DFT results

With GGA-PBEsol, we obtain for the lanthanum lutetium nitride LaLuN<sub>2</sub> (space group P4/mmm) a formation energy of -1.52 eV/atom.

With HSE, we obtain for BaZn2Si (space group Cmcm) a formation energy of -0.22 eV/atom.

With DFT-LDA, we obtain for YAg4In (space group Cmmm) (remark: doubtful: it includes the strain energy of another functional's geometry) a formation energy of -0.17 eV/atom.

Calculations on the lithium gallium telluride Li<sub>3</sub>GaTe<sub>4</sub> (space group I-42m) with MS1 (remark: doubtful: it includes the strain energy of another functional's geometry) yield a formation energy of -0.54 eV/atom.

Calculations on the Ag-Ni-Sn compound AgNi<sub>2</sub>Sn<sub>4</sub> (space group R-3m) with PET-OMat-S (machine-learned potential) yield a formation energy of -0.16 eV/atom.

With r²SCAN+rVV10, we obtain for ZnMoO<sub>4</sub> (zinc molybdenum oxide) (space group C2/c) a formation energy of -1.98 eV/atom. Measurements on ZnMoO4 (P-1) find a formation enthalpy of -1139.7 kJ/mol.

With mBEEF, we obtain for schneiderhöhnite (Fe<sub>4</sub>As<sub>5</sub>O<sub>13</sub>) (remark: not the ground state; doubtful: it includes the strain energy of another functional's geometry) a formation energy of -1.49 eV/atom.

With LAK, we obtain for NaIBr<sub>6</sub> (space group P-1) (remark: doubtful: it includes the strain energy of another functional's geometry) a formation energy of -0.68 eV/atom.

Calculations on Au4Ge (space group I4/m) with HSE yield a formation energy of 0.07 eV/atom.

Calculations on the lanthanum scandium arsenide LaSc<sub>3</sub>As<sub>4</sub> (space group Cmmm) with PET-OMat-S (machine-learned potential) yield a formation energy of -1.35 eV/atom.

With AM05, we obtain for the Cr-Ir-Rh compound Cr<sub>6</sub>IrRh (space group Pm-3) (remark: doubtful: it includes the strain energy of another functional's geometry) a formation energy of 0.00 eV/atom.

With GGA-PBEsol, we obtain for the potassium calcium tin oxide KCaSn<sub>2</sub>O<sub>6</sub> (space group Cmmm) a formation energy of -1.83 eV/atom.

Calculations on In4B3P6Sb (space group R3m) with HSE yield a formation energy of 0.09 eV/atom.

With PET-MAD-S 1.6 (machine-learned potential), we obtain for Ca4SSe3 (space group R-3m) a formation energy of -2.36 eV/atom.

With HSE, we obtain for the Sc-Zr compound ScZr<sub>5</sub> (space group Cm) a formation energy of -0.02 eV/atom.

Calculations on Zr2CrN (space group P63/mmc) with optPBE-vdW (remark: not the ground state; doubtful: it includes the strain energy of another functional's geometry) yield a formation energy of -0.66 eV/atom.

With r²SCAN, we obtain for the cesium sodium niobium oxide CsNa<sub>2</sub>NbO<sub>4</sub> (space group I-42m) a formation energy of -2.40 eV/atom.

With PET-OMat-S (machine-learned potential), we obtain for Ti2MnPt2CoAl2 (space group P-4m2) a formation energy of -0.75 eV/atom.

With r²SCAN, we obtain for Ge<sub>6</sub>SSe<sub>4</sub>Te (space group Cm) a formation energy of -0.14 eV/atom.

With r²SCAN, we obtain for Pb<sub>3</sub>Si<sub>6</sub>C (space group Imm2) a formation energy of 0.56 eV/atom.

Calculations on the Mg-Ni-Cu compound Mg<sub>2</sub>NiCu (space group Fm-3m) with HSE yield a formation energy of -0.12 eV/atom.

Calculations on Cs<sub>2</sub>PbCl<sub>2</sub>At<sub>2</sub> (space group I4/mmm) with PET-MAD-S 1.6 (machine-learned potential) yield a formation energy of -1.63 eV/atom.

Calculations on LiAlO<sub>2</sub> (lithium metaaluminate) (space group R3m) with RPA@r²SCAN (remark: doubtful: it includes the strain energy of another functional's geometry) yield a formation energy of -2.75 eV/atom. In experiments on LiAlO2 (phase not stated), the formation enthalpy is -1188.7 kJ/mol (298 K).

Calculations on B20 PtAl with DFT-LDA (remark: doubtful: it includes the strain energy of another functional's geometry) yield a formation energy of -1.05 eV/atom. When PtAl (P213) is measured, the formation enthalpy is -199.9 kJ/mol, or -1.036 eV/atom (quoted from the de Boer and Pretorius compilations).